Computed values

Al2Ga3ScN6 [P-4m2] by HSEsol => calculated widest gap near the Fermi level 3.591 eV, calculated gap between filled and empty levels 3.591 eV
RbCl2 [I4/mmm], neutral vacancy on the rubidium sublattice, 30-atom host supercell by DD-RSH-CAM => calculated widest gap near the Fermi level 3.667 eV, net spin moment of the cell 1 μB, largest spin moment on one atom 0.114 μB
pyroxene ZnCaGe2O6, silicon incorporated on the germanium sublattice, 1 of 8 replaced by HSE06 (remark: doubtful: the cell isn't fully relaxed) => calculated widest gap near the Fermi level 4.700 eV, calculated gap between filled and empty levels 4.700 eV
YAP (yttrium monoaluminate), palladium incorporated on the aluminum sublattice, with 12.5% palladium by r2SCAN => calculated widest gap near the Fermi level 3.004 eV, calculated gap between filled and empty levels 0.898 eV
AlCoBe4 [F-43m], palladium incorporated on the cobalt sublattice, 1 of 8 replaced by PBEsol (remark: doubtful: the moment doesn't fit the electron count, so bands are partly filled on this k-mesh) => calculated widest gap near the Fermi level 0.423 eV, calculated gap between filled and empty levels 0.000 eV
V2MgSr3O9 [P-3m1], molybdenum incorporated on the vanadium sublattice, 1 of 6 replaced by SCAN0 (remark: doubtful) => calculated widest gap near the Fermi level 1.780 eV, calculated gap between filled and empty levels 1.780 eV
TlScCs2I6 [R-3] by HSE06 => calculated widest gap near the Fermi level 3.401 eV, calculated gap between filled and empty levels 3.401 eV
Chevrel-phase Mo3Te4, hafnium incorporated on the molybdenum sublattice, 1 of 12 replaced by r2SCAN => calculated widest gap near the Fermi level 0.222 eV, calculated gap between filled and empty levels 0.000 eV; vs experimental value: undoped Mo3Te4 (hR15, R-3): band gap 0 eV (a metal, no gap)
P4N6O [Pnnm], antimony incorporated on the nitrogen sublattice (3-fold site), 1 of 24 replaced by PBE0 => calculated widest gap near the Fermi level 4.913 eV, calculated gap between filled and empty levels 4.913 eV
NaBa4B3N6 [Im-3m], K substituting for Ba, 1 in 16 by PBEsol (remark: doubtful: the moment doesn't fit the electron count, so bands are partly filled on this k-mesh) => calculated widest gap near the Fermi level 2.131 eV, calculated gap between filled and empty levels 0.000 eV
ordered MgZr0.5Ti0.5O3 [P4mm], tantalum incorporated on the titanium sublattice, 1 of 4 replaced by r2SCAN => calculated widest gap near the Fermi level 3.410 eV, calculated gap between filled and empty levels 0.000 eV
TiYNO2 [I2_12_12_1], neutral vacancy on the titanium sublattice, 40-atom host supercell by evGW@r²SCAN (remark: doubtful) => calculated widest gap near the Fermi level 1.929 eV
ordered Ga0.875Al0.125As [P3m1], iron incorporated on the gallium sublattice (site 2 of 7), 1 of 21 replaced by DD-PBE0 (remark: doubtful: the moment doesn't fit the electron count, so bands are partly filled on this k-mesh) => calculated widest gap near the Fermi level 0.216 eV, calculated gap between filled and empty levels 0.000 eV, net spin moment of the cell 3.541 μB, largest spin moment on one atom 3.195 μB
PbSrBa2Se4 [P2/m], neutral vacancy on the selenium sublattice (next to 3 Ba, 2 Pb and 1 Sr), 32-atom host supercell by r²SCAN+rVV10 => calculated widest gap near the Fermi level 1.343 eV, calculated gap between filled and empty levels 1.063 eV
rubidium metaarsenite [Pbcm] by HSE06 => calculated widest gap near the Fermi level 5.175 eV, calculated gap between filled and empty levels 5.175 eV
In2YKCl6 [R3], strontium incorporated on the yttrium sublattice, 1 of 4 replaced by DD-r²SCANH (remark: doubtful) => calculated widest gap near the Fermi level 2.588 eV
elemental selenium [P3_121] by HSE06+D3(BJ) => calculated widest gap near the Fermi level 1.153 eV, calculated gap between filled and empty levels 1.153 eV; vs experimental value: band gap 1.8 eV (grey (trigonal))
elpasolite-type FeLiK2F6 by DD-RSH-CAM => calculated widest gap near the Fermi level 11.47 eV, calculated gap between filled and empty levels 11.47 eV, largest spin moment on one atom 4.491 μB
stannite SnHgCu2Se4 [I-42m], sulfur incorporated on the selenium sublattice, 1 of 16 replaced by PBE0 => calculated widest gap near the Fermi level 0.992 eV, calculated gap between filled and empty levels 0.992 eV; vs experimental value: undoped SnHgCu2Se4 (stannite, I-42m): band gap 0.17 eV (300 K, direct)
HgNaSe [C2/m], neutral vacancy on the mercury sublattice, 24-atom host supercell by DD-r²SCANH (remark: doubtful: the cell, or its vacuum, may be too small for this result) => calculated widest gap near the Fermi level 2.643 eV, calculated gap between filled and empty levels 2.643 eV
ZnCa3O4 [Pmn2_1], neutral zinc-on-calcium antisite (site 1 of 2), 32-atom host supercell by HSE06 => calculated widest gap near the Fermi level 3.701 eV, calculated gap between filled and empty levels 3.701 eV
BiAuCs2 [Cmcm], antimony incorporated on the bismuth sublattice, 1 of 8 replaced by B1WC => calculated widest gap near the Fermi level 1.645 eV, calculated gap between filled and empty levels 1.645 eV
distrontium stannate [Cmce], indium incorporated on the tin sublattice, 1 of 4 replaced by HSE06 => calculated widest gap near the Fermi level 3.735 eV, calculated gap between filled and empty levels 0.354 eV, net spin moment of the cell 1 μB, largest spin moment on one atom 0.328 μB; vs experimental value: undoped Sr2SnO4 (Cmce): optical gap 4.6 eV (roughly, at an unstated temperature, by optical absorption)
Cu2MnZrS4 [Fmm2] by DD-r²SCANH => calculated widest gap near the Fermi level 2.012 eV, calculated gap between filled and empty levels 2.012 eV, largest spin moment on one atom 4.232 μB